orthorhombic ordered Cd₀.₅Zn₀.₅Sb (Pca2₁, #29) was studied in strained cells' stresses (r2SCAN), where its longitudinal modulus M passed to AMSET equals 87 GPa.

tetragonal CuHg₂InTe₄ (I4̄, #82) (temperature: 300) was studied in Boltzmann equation in PET-MAD, on a structure that the potential relaxed and DFT didn't, where its mean LTC at 300 K (phonon Boltzmann equation, machine-learned force field) equals 1.39 W m-1 K-1, its κ_L along the highest-κ_L direction (BTE, MLIP, 300 K) equals 1.45 W m-1 K-1, its lattice thermal conductivity along the least conductive direction at 300 K (BTE, machine-learned potential) equals 1.37 W m-1 K-1, its highest-to-lowest directional ratio of lattice thermal conductivity κ_l at 300 K obtained by solving the BTE with a machine learning potential (MLP) equals 1.06, its isotopically pure mean κ_L at 300 K (MLIP, BTE) equals 1.40 W m-1 K-1 and its average phonon linewidth-to-frequency ratio at 300 K from the Boltzmann transport equation with a machine-learned interatomic potential equals 4.02 %.

Within Boltzmann equation in r2SCAN, monoclinic Pt₃SnO₈ (P2/m, #10) (temperature: 300) is found to have a direction-averaged lattice contribution to the thermal conductivity at 300 K from Boltzmann transport theory at the r2SCAN level of 51.71 W m-1 K-1, a lattice thermal conductivity along the least conductive direction at 300 K (r2SCAN) of 12.49 W m-1 K-1, a maximum-to-minimum directional phonon thermal conductivity ratio at 300 K from the r²SCAN functional of 8.4, a mean relative phonon linewidth at 300 K (r2SCAN) of 0.4 % and a proportion of κ_L due to wave-like phonon tunnelling at 300 K (Boltzmann equation, r2SCAN) of 0.36 %.

CaAl2SiS6 (P1) was studied in r²SCAN, where its calculated density equals 2.26 g/cc, its formation energy with respect to competing phases equals 84 meV per atom and its E_coh equals 4.46 eV/atom.

Within HSE06, tetragonal Nb₂RuB₂ (P4/mnc, #128) is found to have a calculated bandgap energy of 0.0 eV.

monoclinic Cu(BF₄)F (C2/m, #12) was studied in HSE06, on the structure from r2SCAN+U+rVV10, where its electronic part of the relative permittivity (ε_el) equals 1.93.

The (010) surface plane of triclinic CuAl₃SiAs₄Te (P1, #1) was studied in r²SCAN, where its surface energy per unit area equals 0.7 J/m^2.

The (110) surface plane of monoclinic Sr₂HfTaO₆ (P2₁/c, #14) was studied in r2SCAN+rVV10, where its surface energy per unit area equals 1.4 J/m^2.

tetragonal Sc₄InGe₃O₄ (P4̄m2, #115) was studied in r²SCAN, where its calculated density equals 4.90 g/cc, its formation energy with respect to competing phases equals 125 meV per atom, its E_coh equals 5.68 eV/atom and its DOS at the Fermi level equals 0.28 per eV per atom.

Within r²SCAN, orthorhombic Fe₂Rh₃Sn (Cmmm, #65) is found to have a modulus of rigidity (G) of 79 GPa and an elastic modulus of 211 GPa.

The (001) surface plane of tetragonal Zr₆Os₂Ir (I4/mmm, #139) was studied in r²SCAN, where its workfunction equals 4.1 eV.

Within Boltzmann equation in PET-MAD, on a structure that the potential relaxed and DFT didn't, Cs2Zn3Se4 (Ibam) (temperature: 300) is found to have a mean LTC at 300 K (phonon Boltzmann equation, machine-learned force field) of 0.89 W m-1 K-1, a κ_L along the highest-κ_L direction (BTE, MLIP, 300 K) of 1.03 W m-1 K-1, a lattice thermal conductivity along the least conductive direction at 300 K (BTE, machine-learned potential) of 0.65 W m-1 K-1, a highest-to-lowest directional ratio of lattice thermal conductivity κ_l at 300 K obtained by solving the BTE with a machine learning potential (MLP) of 1.59, an isotopically pure mean κ_L at 300 K (MLIP, BTE) of 0.90 W m-1 K-1 and an average phonon linewidth-to-frequency ratio at 300 K from the Boltzmann transport equation with a machine-learned interatomic potential of 2.91 %.

Mg2TeI2 (R3m) was studied in r2SCAN with the gap of HSE06, with independent particles, where its extinction coefficient k of the film at 193 nm equals 2.01 and its film refractive index at 193 nm equals 2.95.

Within r²SCAN, CePtSn (F-43m) is found to have a total magnetic moment per atom of 0.0 Bohr magnetons per atom.

ZrBr2 (P63/mmc) was studied in HSE06, where its calculated E_g^dir equals 1.85 eV.

tetragonal Ti₅Si₃ (I4/mcm, #140) was studied in r²SCAN, where its mean atomic volume equals 15 A^3/atom. In the lab, Ti5Si3 (P63/mcm) shows a volume of 15.57 Å³/atom (diffraction).

The (111) surface plane of famatinite (Cu₃SbS₄) was studied in r²SCAN, where its surface energy per unit area equals 0.3 J/m^2.

tetragonal ordered ZnSe₀.₂S₀.₈ (I4̄m2, #119) was studied in HSE06, where its calculated E_g^dir equals 3.05 eV and its calculated E_gap with SO coupling equals 2.97 eV.

Within r²SCAN, the (100) surface of LaMg3 (Fm-3m) is found to have a surface energy per unit area of 0.9 J/m^2.

Within r²SCAN, the (110) surface of LaScSi2O4N2 (C2/c) is found to have a surface energy per unit area of 1.1 J/m^2.

The (112) surface of CeZr2GeO8 (I-42m) was studied in r²SCAN, where its surface energy per unit area equals 1.3 J/m^2.

Within Meep, on r2SCAN with the gap of HSE06, MgAgSb (F-43m) is found to have a 365 nm extinction ratio as a wire-grid polarizer of 50.2 dB and a wire-grid transmittance T at λ = 365 nm of 58 %.

Within GGA-PBEsol, tetragonal Ti₅Sn₂H₈ (P4/mmm, #123) is found to have a calculated density of 5.41 g/cc and a DOS at the Fermi level of 0.70 per eV per atom.

cinnabar CdTe (P3121) was studied in an independent-particle absorption spectrum (r2SCAN, shifted to HSE06+D3's gap), where its calculated energy of the absorption threshold above the fundamental gap equals 0.39 eV.

The (011) surface of ScTaO4 (P21/c) was studied in r²SCAN, where its E_vac − E_VBM equals 7.9 eV.

orthorhombic (SF₃)(BF₄) (Pnma, #62) was studied in r2SCAN+rVV10, where its calculated density equals 2.63 g/cc, its formation energy with respect to competing phases equals -33 meV per atom and its E_coh equals 4.12 eV/atom.

The (21-31) surface of TaAu2 (P6/mmm) was studied in r2SCAN+rVV10, where its workfunction equals 4.6 eV.

Within r2SCAN+rVV10, the (118) surface of Be3P2Se2 (I41/amd) (remark: may be polar) is found to have a surface energy per unit area of 1.1 J/m^2.

Within Meep, on r2SCAN, cubic ScRu₃C (Pm3̄m, #221) is found to have a 365 nm extinction ratio as a wire-grid polarizer of 44.5 dB and a wire-grid transmittance T at λ = 365 nm of 62 %.

Within r²SCAN, rhombohedral FeZn₃ (R3̄m, #166) is found to have a bulk modulus of 115 GPa.

Within r²SCAN, orthorhombic ordered LiIn₀.₅Al₀.₅ (Pmma, #51) is found to have a formation enthalpy of -0.3 eV/atom.

Within r²SCAN, cubic Sr₃W₅N₁₂ (I4₁32, #214) is found to have a formation enthalpy of -0.8 eV/atom.